First-principles data

compound; space group; system; method; remark; result; observed
CoWP; Pnma; (010) slab, 3.8 Å film; GGA-PBE; -; electron work function 4.54 eV; -
Al3N2P; P3m1; neutral Al vacancy (site 6 of 6), 36-atom cell; r²SCAN; -; maximum host-atom displacement 0.456 angstrom; -
Zr5Bi3As; P63/mcm; neutral As vacancy, 36-atom cell, from the pure elements; r²SCAN; doubtful: it includes the strain energy of another functional's geometry; energy of formation 1.40 eV; -
CsCl-type ruthenium aluminide; -; vanadium-for-Al substitution, 1 in 16; GGA-PBE; doubtful: it includes the strain energy of another functional's geometry; substitution energy E_sub -0.03 eV; -
Li2AuP; P63/mmc; -; GGA-PBE; -; bulk modulus 61 GPa; -
ordered Ge0.5Si0.5O2; P-421m; -; GGA-PBE; -; "calculated widest band gap in the vicinity of the Fermi level 2.799 eV; calculated occupied-unoccupied gap 2.799 eV"; -
gold (Au); -; -; SevenNet-0 (machine-learned potential); -; volume per atom 18.1 Å^3/atom; volume 16.96 Å³/atom (diffraction)
GeSiC; P3m1; (11-20) slab, 5.0 Å film; GGA-PBE; -; calculated bandgap 0.00 eV; -
chalcopyrite magnesium silicon phosphide; -; (110) slab, 12.2 Å film; GGA-PBEsol; -; ionization energy 5.47 eV; -
D023 hafnium trialuminide; I4/mmm; Nb-for-Hf substitution, 12.5% Nb; RPBE; -; DOS within ~0.4 eV of E_F 0.291 states/eV per atom; -
magnesium fluoride (MgF2); -; slab model of the (100) surface, about 9 Å thick; GGA-PBE; -; "unit cell dimension a 3.084 angstrom; b 4.684 angstrom; average nearest-neighbor distance 1.969 angstrom; z_max − z_min of the atomic positions 9.039 angstrom"; -
HfZrN2I2; R3m; neutral N vacancy (next to 1 Hf and 3 Zr), 24-atom cell; r²SCAN; doubtful: the moment doesn't fit the electron count, so bands are partly filled on this k-mesh; "total spin moment m_s of the cell 0.556 μ_B; highest spin moment of any atom 0.068 μ_B"; -
ordered KBr0.75Cl0.25; Im-3m; O-for-Br substitution, 1 in 12; GGA-PBEsol; doubtful; highest spin moment of any atom 0.948 μ_B; -
NiAs-type chromium antimonide; P63/mmc; -; SevenNet-0 (machine-learned potential); -; volume per atom 20.5 Å^3/atom; volume 19.88 Å³/atom (diffraction)
eitelite Na2MgC2O6; -; Pb-for-Na substitution, 1 in 8; r2SCANh; -; "calculated widest band gap in the vicinity of the Fermi level 2.965 eV; calculated occupied-unoccupied gap 1.722 eV; total spin moment m_s of the cell 1 μ_B; highest spin moment of any atom 0.204 μ_B"; -
Cs2TiPS; P2/m; Si substituting for P, 1 in 5; GGA-PBE; -; substitution energy E_sub 1.24 eV; -
L10 iron platinum; -; under +1.6% of biaxial strain in the (001) plane; GGA-PBE; -; "unit cell dimension a 2.767 angstrom; cell length c 3.708 angstrom"; unstrained FePt (P4/mmm): a = 2.722, c = 3.7 Å (diffraction)
CoCu2; I4/mmm; (001) surface, 11.2 Å film; GGA-PBE; -; calculated bandgap 0.00 eV; -
ZrSnSe4; P2/m; sheet, 1 layer; r²SCAN; doubtful: it includes the strain energy of another functional's geometry; enthalpy of formation -0.92 eV/atom; -
TiVO4; Cmmm; -; GGA-PBE; -; volume per atom 10.4 Å^3/atom; -
ordered Si0.5Ge0.5; Pmma; (100) slab, 9.9 Å film, hydrogen-capped; r²SCAN; doubtful: it includes the strain energy of another functional's geometry; E_surf with the bulk solid and H2 molecules as reference states 0.231 J/m^2; -
MoSeTe; P-6m2; -; optB88-vdW; -; "calculated widest band gap in the vicinity of the Fermi level 0.533 eV; calculated occupied-unoccupied gap 0.533 eV"; -
Mg2ZnS3; P-3m1; (11-20) slab, 7.3 Å film; HSE06@PBE; -; calculated bandgap 2.66 eV; -
NbW3S4Te4; Pm; -; PBE+D3(BJ); -; volume per atom 21.1 Å^3/atom; -
Fe3Ni2; C2/m; (100) slab, 17.0 Å film; AM05; -; total magnetic moment per atom 1.82 Bohr magnetons per atom; -
ordered W0.5Mo0.5SSe; Pm; ultrathin sheet, 3 layers; vdW-DF-cx; doubtful; EA 5.72 eV; -
RhIrO4; Cmmm; neutral O vacancy (next to 2 Ir and 1 Rh), 24-atom cell; r²SCAN; -; DOS within ~0.4 eV of E_F 0.486 states/eV per atom; -
rock-salt YSe; Fm-3m; Te substituting for Se, 1 in 16; r²SCAN; -; substitution energy E_sub 1.18 eV; -
IrAsI; P3m1; ultrathin sheet, 3 layers; optB88-vdW; doubtful; electron work function 4.45 eV; -
titanium dioxide(B); C2/m; (001) slab, 6.3 Å film; GGA-PBE; -; EA 4.36 eV; TiO2 (rutile, P42/mnm): electron affinity 3.9 eV (approximate)
IGZO (InGaZnO4); R3m; (11-20) slab, 6.7 Å film; GGA-PBE; -; EA 4.80 eV; -
B2 MgAg; -; -; GGA-PBEsol; -; "DOS within ~0.4 eV of E_F 0.281 states/eV per atom; Hill shear modulus 31.63 GPa; E_VRH 82.96 GPa; c11 90.79 GPa; c12 64.54 GPa; c44 56.20 GPa"; C11 85 GPa, C12 56.35 GPa (beta', single crystal, 300 K), C44 48 GPa (B2, single crystal, 298 K)